Calculated properties

Within r2SCAN+rVV10, TiRuSi2Se6 (R3) is found to have a mean atomic volume of 21.8 Å³/atom.
K11In(PO4)4 (P1) was studied in r2SCAN+rVV10, where its mean atomic volume equals 16.3 Å³/atom.
Within r²SCAN, wolframite-type GaTaO4 (P2/c) is found to have a mean atomic volume of 10.6 Å³/atom.
Within HSE, ordered Ga0.5Al1.5O3 (R3) is found to have a mean atomic volume of 8.7 Å³/atom.
PbTi2GeW2O12 (Pc) was studied in r²SCAN, where its mean atomic volume equals 12.1 Å³/atom.
When TlV3O8 (P21/m) is measured, the volume is 13.55 Å³/atom (diffraction). Within r2SCAN+U, TlV3O8 (P2_1/m) is found to have a mean atomic volume of 13.7 Å³/atom.
Within r2SCAN+U, Mo2O5 (Cmm2) is found to have a mean atomic volume of 13.7 Å³/atom.
Within HSEsol, Ir2SiSb2Te (P2_1) is found to have a mean atomic volume of 20.2 Å³/atom.